According to DFT (r2SCAN), the (100) facet of Ru₃RhAl₄ (I4/mmm) (8.4 Å slab) has a computed Eg of 0.0 eV.
According to B3LYP, Rh substituting for Ge (site 2 of 2) in GeSe₂ (Fdd2) (1/12 substitution) has a computed width of the largest electronic gap close to EF of 1.442 eV, a computed E_LUMO − E_HOMO of 1.442 eV, a cell spin magnetic moment of 1 Bohr magnetons and a maximum spin magnetic moment on a single atom of 0.416 Bohr magnetons. Experiment gives undoped GeSe2 (amorphous) an optical gap of 2.24 eV (298 K, approximate).
At the DFT-LDA level, a sheet of GeBiTe3 (P-31m) (3 layers) shows an average electron effective mass of 0.08 mₑ.
At the EV93 level, a two-dimensional (2D) nanosheet of SnSe (P2₁/m) (4L) (remark: doubtful: the cells may differ in a second way, such as a distortion that only some of them made, so their differences needn't come from the stated change) shows an ionization potential (IP) of 3.7 eV. Experimentally, SnSe (orthorhombic (GeS-type, Pnma)) has an ionisation energy of 4.92 eV ((100) face, XPS secondary cut-off).
At the DFT (PBEsol) level, Mg substituting for Sn in Ru₄Zn₂SnGe (P4/mmm) (1/4 substitution) shows a density of electronic states g(E) within roughly 0.4 eV on either side of the Fermi level of 0.965 states/eV per atom.
At the DFT (r2SCAN) level, a neutral vacant Pt site (site 4 of 4) in Mg₂Pt₉Ga (P4/mmm) (24-atom supercell) shows a density of electronic states g(E) within roughly 0.4 eV on either side of the Fermi level of 0.667 states/eV per atom.
According to PBEsol+D3(BJ), a two-dimensional (2D) nanosheet of SiP (R3m) (2L) has an energy of cleavage of 0.6 J/m².
At the hybrid DFT (HSE06) level, the (010) facet of Bi₃PS₃ (P2₁/m) (8.1 Å slab) shows a computed minimum direct band gap of 1.159 eV.
According to r2SCAN-L, a neutral Mg vacancy in MgY3N (Pm-3m) (40-atom cell, from the pure elements) (remark: doubtful: it includes the strain energy of another functional's geometry) has a formation enthalpy of 2.4 eV.
According to OFR2, P substituting for Se (site 1 of 5) in Pt₄SSe₅Te₂ (P3m1) (1/15 substitution) has a density of electronic states g(E) within roughly 0.4 eV on either side of the Fermi level of 0.284 states/eV per atom.
According to DFT (PBEsol), a film, in (110) orientation, of Hf₃Nb₂C₃N₂ (ca. 9 Å thick, in the ordered crystal's own setting, outermost C sites occupied by Si) has an average distance from each atom to its closest neighbor of 2.220 Å, a separation of the outermost nuclei along the surface normal of 9.235 Å and a distance from a substituted site to the nearest host atom in the film of 2.535 Å.
According to optPBE-vdW, Ti5Sn4 (P63/mcm) has a density of electronic states g(E) within roughly 0.4 eV on either side of the Fermi level of 0.805 states/eV per atom.
At the DFT (PBEsol) level, Hf substituting for Mo (8-fold site) in V₄Mo₃Co (P4/mmm) (1/12 substitution) (remark: doubtful) shows a cell spin magnetic moment of 3.551 Bohr magnetons.
At the DFT-LDA level, the (100) facet of YbVO₄ (I4₁/amd) (7.0 Å slab) shows a net magnetization of 0.2 μB per atom.
At the DFT-LDA level, Mg substituting for Na in NaLiBa2H6 (P4/mmm) (1 in 4) (remark: doubtful) shows a cell spin magnetic moment of 0.242 Bohr magnetons and a maximum spin magnetic moment on a single atom of 0.004 Bohr magnetons.
According to hybrid DFT (HSE06), Cd4Al15GeAs16S4 (R3m) (remark: doubtful) has a computed width of the largest electronic gap close to EF of 1.137 eV and a maximum spin magnetic moment on a single atom of 0.029 Bohr magnetons.